Computed values

formula & space group & case & theory & remark & result & measured \\
\hline
orthorhombic MnFePdNi$_5$ & #38 & uniaxially strained by -2.4% along [010] & DFT (PBE) & - & net spin moment 1.2 μB/atom & - \\
tetragonal AlVO$_4$ & #119 & (100) plane strained biaxially by -0.5% & CHGNet 0.3.0 (machine-learned potential) & - & energy relative to the unstrained structure 0.367 meV per atom; average in-plane stress (σ$_{xx}$ + σ$_{yy}$)/2 (tensile > 0) -1.003 GPa & - \\
zinc-blende TaC & - & - & DFT (PBE) & - & near-Fermi-level density of states (DOS, window half-width ≈ 0.2 eV) 0.352 states/eV per atom; Fermi-surface average of v$_F$ 7.054 10⁵ m/s & - \\
tetragonal Hg$_2$BrI & #107 & - & DFT (PBEsol) & - & unit-cell edge length a 4.744 Å; c-axis length 11.43 Å; crystallographic density D$_x$ 7.853 g/cc; mean nearest-neighbor separation 2.637 Å; shortest Br–X distance (X in the first shell) 2.601 Å; maximum first-shell bond length around bromine 2.601 Å & - \\
orthorhombic HfSi$_2$ & #71 & - & DFT (PBEsol) & - & crystallographic density D$_x$ 8.285 g/cc; mean nearest-neighbor separation 2.676 Å; unit-cell edge length a 3.104 Å; b-axis length 3.400 Å; c-axis length 8.913 Å; ⟨d$_{NN}$⟩ (Hf site, 12-fold coordination) 2.865 Å & HfSi2 (Cmcm): density = 8.03 g/cm³ (theoretical density) \\
cubic BaSnO3 & Pm-3m & +1% uniaxial strain along [111] & rigid-ion Morse (force field) & without LO-TO splitting & highest phonon wavenumber at q = 0 (without LO–TO splitting) 666 cm-1 & BaSnO3 (cubic perovskite, Pm-3m): highest zone-centre phonon = 723 cm⁻¹ (single crystal, LO3 mode, flux-grown, far-IR spectroscopy) \\
CoNi4Cu5 & P-6m2 & -2.25% biaxial strain in the (0001) plane, other dimensions held & DFT (PBEsol) & doubtful & calculated E$_{gap}$ 0.0 eV & - \\
monoclinic InGaAlAs$_3$ & #8 & - & DFT (PBE) & doubtful: the gap is so narrow that the bands may be inverted & conduction-band effective mass 0.03 mₑ & - \\
L10 TiGa & #123 & (001) plane strained biaxially by -2.4% & DFT (PBEsol) & - & lowest optical phonon frequency at Γ (imaginary shown as negative) 201.7 cm-1 & - \\
tetragonal CdSnO$_2$Se & #123 & - & DFT (PBE) & doubtful: it includes the strain energy of another functional's geometry & heat of formation -0.7 eV atom⁻¹ & - \\
cubic CaWO$_3$ & #221 & - & DFT-LDA & - & near-Fermi-level density of states (DOS, window half-width ≈ 0.2 eV) 0.327 states/eV per atom & - \\
rhombohedral ScCu$_3$Se$_3$ & #148 & at p = 10 GPa & DFT (r2SCAN) & - & conduction-band effective mass 0.84 mₑ & - \\
monoclinic CdZn$_3$O$_4$ & #8 & (001) plane strained biaxially by +1.5% & HSE06@PBE & - & calculated direct band gap 1.850 eV & CdZn3O4 (alloy, P63mc): band gap = 2.46 eV (film, near-band-edge luminescence) \\
trigonal SnSi$_5$C$_6$ & #156 & uniaxially strained by +0.8% along [0001] & DFT (PBE) & - & unit-cell edge length a 3.175 Å; c-axis length 15.79 Å; crystallographic density D$_x$ 3.989 g/cc; mean nearest-neighbor separation 1.915 Å; shortest C–X distance (X in the first shell) 1.858 Å; maximum first-shell bond length around carbon 2.065 Å & - \\
tetragonal RbKMg$_2$F$_6$ & #123 & (001) plane strained biaxially by -0.8% & DFT (PBEsol) & - & unit-cell edge length a 3.988 Å; c-axis length 8.082 Å; crystallographic density D$_x$ 3.710 g/cc; mean nearest-neighbor separation 2.163 Å; shortest K–X distance (X in the first shell) 2.809 Å; maximum first-shell bond length around potassium 2.820 Å & - \\
tetragonal VMoO$_5$ & #85 & (001) plane strained biaxially by +1.2% & rev-vdW-DF2 & - & net spin moment 0.1 μB/atom & - \\
GeSb$_2$Se$_2$Te$_2$ & - & two-dimensional crystal & DFT (PBE) & doubtful & electron affinity χ 5.4 eV & - \\
monoclinic W$_2$Mo$_2$S$_7$Se & #8 & - & rev-vdW-DF2 & - & cell volume per atom 18 A^3/atom & - \\
tetragonal BaCdSb$_2$ & #139 & (001) plane strained biaxially by -3% & DFT (PBEsol) & - & unit-cell edge length a 4.390 Å; c-axis length 24.66 Å; crystallographic density D$_x$ 6.894 g/cc; mean nearest-neighbor separation 3.090 Å; shortest Ba–X distance (X in the first shell) 3.461 Å; maximum first-shell bond length around barium 4.067 Å & unstrained BaCdSb2 (SrZnBi2 type, I4/mmm): a = 4.558, c = 24.16 Å (single crystal, X-ray diffraction), density = 6.56 g/cm³ (single crystal, X-ray density, X-ray diffraction) \\
PtTe2 & - & sheet & DFT (PBEsol) & - & IP 4.8 eV & - \\
orthorhombic CaMgAsI & #25 & - & LAK & - & calculated E$_{gap}$ 1.7 eV & - \\
tetragonal TiTaNbCo$_9$ & #99 & (110) plane strained biaxially by -1.5% & DFT (PBEsol) & - & calculated E$_{gap}$ 0.0 eV & - \\
LiNbO3-type MnSnO$_3$ & - & - & WC & - & highest spin magnetic moment among all atomic sites 3.918 Bohr magnetons & - \\
V2GeO4F2 & Pnma & +2% biaxial strain in the (100) plane & DFT (r2SCAN) & - & unit-cell edge length a 9.170 Å; b-axis length 9.041 Å; c-axis length 5.022 Å; crystallographic density D$_x$ 4.411 g/cc; mean nearest-neighbor separation 1.838 Å; shortest V–X distance (X in the first shell) 1.926 Å & V2GeO4F2 (Pnma): a = 9.336, b = 8.898, c = 4.912 Å (diffraction, on the paper's own axes) \\